Mg₂LaSi₂ (P4/mmm), silicon-site lead (PbSi), 1 in 16 by DFT-r2SCAN -> cell parameter a 4.337 angstrom, lattice constant c 5.877 angstrom, mean distance between the dopant and the closest atom 2.568 angstrom, volume change per atom 1.792 %
Ba₂Sr₂SiGe (P-4m2) by DFT-HSE06 -> calculated bandgap energy 0.54 eV
SrAu₃Si₂ (C2/m), (100) surface plane, 7.3 Å film by r²SCAN+D3(BJ)-ATM+SOC -> mean density of states in a window of roughly ±0.2 eV centred on E_F 0.352 states/eV per atom
BaFe₂Si₂ (I4/mmm), (101) surface plane, 11.4 Å film by DFT-PBEsol -> work function Φ 4.12 eV
Ni2Cu (C2/c), (001) surface, 6.1 Å film by HSEsol (remark: doubtful: it includes the strain energy of another functional's geometry) -> surface energy σ 1.47 J/m^2
Hf₃BSe₃ (P2₁/m), (010) surface plane, 5.3 Å film by DFT-HSE06 -> calculated bandgap energy 0.00 eV
MgGaAlSe₃Te (P1) by DFT-HSE06 -> bulk modulus K 36 GPa
GeS (Imma) by r²SCAN+D3(BJ) -> volume 26.0 Å^3/atom [experiment: GeS (Pnma): volume = 20.48 Å³/atom (diffraction)]
Cd4Zn2Se5Te (P3m1), Br substituting for Se (site 2 of 5), 1 in 15 by PET-OMat-S (machine-learned potential) -> substitutional energy 0.24 eV
Ag₅Cu₄ (Fmm2), (100) surface plane, 7.8 Å film by DFT-HSE06 -> calculated bandgap energy 0.00 eV
Co₂PdSi₂ (P4/mbm), silicon-site germanium (GeSi), 1 in 12 by MACE-MPA-0 (machine-learned potential) -> substitutional energy 0.79 eV
Li₃AlGa₂O₆ (Cm), (010) surface plane, 13.8 Å film by DFT-r2SCAN -> ionization energy 6.12 eV
CaGa2Al (Pnma), (001) surface, 16.7 Å film by HISS -> mean density of states in a window of roughly ±0.2 eV centred on E_F 0.202 states/eV per atom
Cs₄RbCuSb₂ (R-3m) by mBEEF (remark: doubtful: it includes the strain energy of another functional's geometry) -> formation energy from the elements -0.41 eV/atom
ScIrGa₂ (Cmcm) by PET-MAD-S 1.6 (machine-learned potential) (remark: without LO-TO splitting) -> highest Γ-point phonon frequency 234 1/cm
trirutile-type MgBi₂O₆, (001) surface plane, 4.9 Å film by DFT-r2SCAN -> surface energy σ 1.75 J/m^2
SrRuFeGe₂ (I-4m2), (100) surface plane, 6.1 Å film by PET-OMat-S (machine-learned potential) -> surface energy σ 1.23 J/m^2
Sc₄Al₃N₇ (C2/m), aluminum-site cadmium (CdAl) (site 1 of 2), 1 in 9 by SevenNet-0 (machine-learned potential) -> substitutional energy 4.26 eV
Cu₂InSi (P2₁/m), (100) surface plane, 7.9 Å film by DFT-r2SCAN (remark: doubtful) -> mean density of states in a window of roughly ±0.2 eV centred on E_F 0.427 states/eV per atom
TaPt₂Se₅Te (Cm), tellurium-site sulfur (STe), 1 in 6 by r²SCAN+D3(BJ) -> cell parameter a 13.40 angstrom, b 3.634 angstrom, lattice constant c 8.567 angstrom, average nearest-neighbor distance at the 3-coordinate dopant site 2.474 angstrom, volume change per atom -0.678 %
Ta₄SiSe₈ (F-43m), silicon-site arsenic (AsSi), 1 in 4 by vdW-DF3-opt2 -> mean density of states in a window of roughly ±0.4 eV centred on E_F 0.543 states/eV per atom
GaAlBP₃ (P3m1), neutral boron on the gallium site (BGa), 54-atom cell by N12-SX -> calculated maximum bandgap in the neighbourhood of the Fermi energy 1.830 eV, calculated ε(lowest unoccupied) − ε(highest occupied) 1.830 eV
Rb₃TaSe₂Po₂ (Fmm2), (110) surface plane, 17.0 Å film by HSE12 (remark: doubtful: it includes the strain energy of another functional's geometry) -> surface energy σ 0.14 J/m^2
NbRuNiAl (I-4m2), (100) surface plane, 6.0 Å film by r²SCAN+rVV10 -> surface energy σ 2.66 J/m^2